First-principles data

With an optimally tuned hybrid with spin-orbit coupling, we obtain for AcInO<sub>3</sub> [Pnma] a computed electronic band gap of 4.51 eV. With r2SCAN, we obtain for TiMoN<sub>2</sub> [R-3m] an incompressibility of 325 GPa. With r2SCAN+rVV10, we obtain for BeAl<sub>2</sub>GeAs<sub>4</sub> [I-4] an E<sub>form</sub> of -0.41 eV/atom. Calculations on CsCl-type SrO with an estimate of Ce³⁺'s light (r2SCAN+U ΔSCF and a learned potential's force constants, scaled to measurement) yield an estimated Ce³⁺ 5d–4f photoluminescence (PL) energy of 2.60 eV. With r2SCAN, we obtain for the (110) facet of Lu<sub>2</sub>CuAl [P4/mmm] a surface energy γ of 1.31 J m⁻². With r2SCAN+U, we obtain for La<sub>2</sub>CeNiO<sub>6</sub> [P4/mmm] a shear modulus G of 68 GPa and a tensile modulus of 177 GPa. Calculations on BaVReO<sub>7</sub> [P2<sub>1</sub>] with r2SCAN yield a shear modulus G of 14 GPa and a tensile modulus of 34 GPa. With r2SCAN+rVV10, we obtain for Sn<sub>3</sub>O<sub>2</sub>I<sub>2</sub> [Pnma] a cell volume per atom of 26.9 Å³/atom. Calculations on NiHf<sub>7</sub>O<sub>16</sub> [P1] (no spin) with r2SCAN yield a mass density of 9.60 g/cm³ and a cohesive energy of 7.31 eV/atom. With r2SCAN, we obtain for YNbRu2 [Fm-3m] a cell volume per atom of 17.3 Å³/atom. Calculations on CdP<sub>2</sub>H [C2/c] with r2SCAN yield an E<sub>form</sub> of -0.10 eV/atom. In the lab, In0.5Ga0.5N (alloy, wurtzite, P63mc) shows a band gap of 1.75 eV (film, 295 K, optical absorption). With HSE06, we obtain for InGaN<sub>2</sub> [R3m] a computed minimum direct band gap of 1.28 eV, a computed band gap with SOC of 1.27 eV, a mass density of 6.59 g/cm³ and an energy relative to the most stable decomposition products of 129 meV atom⁻¹. With r2SCAN, we obtain for the (0001) facet of CrZr<sub>15</sub>O<sub>6</sub>N<sub>18</sub> [R3] (no spin) (remark: may be polar) a surface energy γ of 1.20 J m⁻². Calculations on Sr<sub>2</sub>MgRuSi<sub>2</sub> [P4/nmm] with r2SCAN yield a cell volume per atom of 23.9 Å³/atom. With r2SCAN, we obtain for Sr<sub>2</sub>Nb<sub>6</sub>OF<sub>16</sub> [I4/m] a cell volume per atom of 14.7 Å³/atom. With r2SCAN+rVV10, we obtain for the (11-26) surface of Mg3N6Te2 [R-3] a surface energy γ of 0.75 J m⁻². Calculations on the (213) surface of Tl5Te3 [I4/mcm] with r2SCAN+rVV10 yield a surface energy γ of 0.40 J m⁻². In experiments on MgHg2 (I4/mmm), the volume is 21.60 Å³/atom (diffraction). Calculations on MgHg<sub>2</sub> [R3m] with vdW-DF-cx yield a cell volume per atom of 22.1 Å³/atom. Calculations on Hf<sub>2</sub>Ti<sub>9</sub>SbO<sub>24</sub> [P1] with HSE06 yield an E<sub>form</sub> of -3.07 eV/atom. Calculations on YNi4Sn [Cmmm] with r2SCAN yield an incompressibility of 148 GPa. With r2SCAN, we obtain for the (010) surface of Ga15AlHfSn7O40 [P1] (remark: may be polar) a surface energy γ of 1.13 J m⁻². Calculations on Rb<sub>5</sub>Ti<sub>4</sub>O<sub>6</sub>F<sub>9</sub> [C2/c] with HSE06 yield an E<sub>form</sub> of -3.13 eV/atom. Calculations on NaAlSiSe4 [I-4] with r2SCAN yield a shear modulus G of 13 GPa and a tensile modulus of 33 GPa. Calculations on V<sub>Ag</sub> (q = 0) in AgPt<sub>2</sub>SeS<sub>2</sub> [C2/m] with r2SCAN+rVV10 yield a change in net magnetic moment per vacancy of 0.00 Bohr magnetons.